Computed values

Cu$_{2}$CdSnSeTe$_{3}$ [Cm]; hybrid DFT (HSE06); volume 29.0 Å³ per atom
Heusler MnRh$_{2}$Ge; hybrid DFT (HSE06); volume 13.8 Å³ per atom
CaNbB4 [P6/mmm]; r2SCAN+SOC; volume 10.4 Å³ per atom
Y$_{2}$Ag$_{2}$Se$_{3}$S [Cm], external pressure of 4 GPa; DFT (PBEsol); volume 22.4 Å³ per atom
MgCd$_{2}$Zn$_{3}$Te$_{6}$ [Cm]; hybrid DFT (HSE06); volume 31.9 Å³ per atom
AuSb [Cmcm]; DFT (PBEsol); volume 24.3 Å³ per atom
hexagonal close-packed Zn; N12; volume 14.3 Å³ per atom [experimental value: volume = 15.21 Å³/atom (diffraction)]
InGaAlBAs4 [I-4]; SCAN; volume 21.3 Å³ per atom
Li$_{2}$HfZn$_{3}$ [P4/mmm]; DFT (PBEsol); volume 15.1 Å³ per atom
Ag$_{2}$CdGeS$_{2}$Se$_{2}$ [C2]; PET-MAD-S 1.6 (machine-learned potential); volume 24.6 Å³ per atom
ScIn$_{2}$N$_{3}$ [P3m1], -1% (0001) biaxial strain; DFT (r2SCAN); volume 15.1 Å³ per atom
ZrPt8 [I4/mmm]; DFT (r2SCAN); volume 15.7 Å³ per atom
MgSiP$_{2}$ [Cm]; r2SCAN+rVV10; volume 20.8 Å³ per atom [experimental value: MgSiP2 (I-42d): volume = 20.65 Å³/atom (diffraction)]
VMoIrAu [Pmmm]; r2SCAN+SOC; volume 14.8 Å³ per atom
TiCrSi3C5 [P3m1]; DFT (r2SCAN); volume 11.1 Å³ per atom
HfAg$_{5}$ [P$\bar{6}$2m]; PET-OMAD-S (machine-learned potential); volume 17.2 Å³ per atom
Na$_{5}$H$_{3}$F$_{2}$ [C2/m]; DFT (r2SCAN); volume 13.0 Å³ per atom
TiWTaC$_{3}$ [P3m1]; DFT (r2SCAN); volume 10.5 Å³ per atom
TaAs [P-62m]; PET-OMat-S (machine-learned potential); volume 20.3 Å³ per atom
Cs$_{3}$AuCl$_{2}$ [I4/mmm]; r2SCAN+rVV10; volume 42.7 Å³ per atom
NiCu3 [Pmmm]; DFT (PBEsol); volume 11.0 Å³ per atom
Bi2STeCl2 [P3m1], +1% uniaxial strain along [0001]; DFT-LDA; volume 28.7 Å³ per atom
Sr2CN2F2 [P-3m1], -0.5% uniaxial strain along [1-100]; WC; volume 16.5 Å³ per atom
In2Sn [C2/m]; DFT (r2SCAN); volume 26.7 Å³ per atom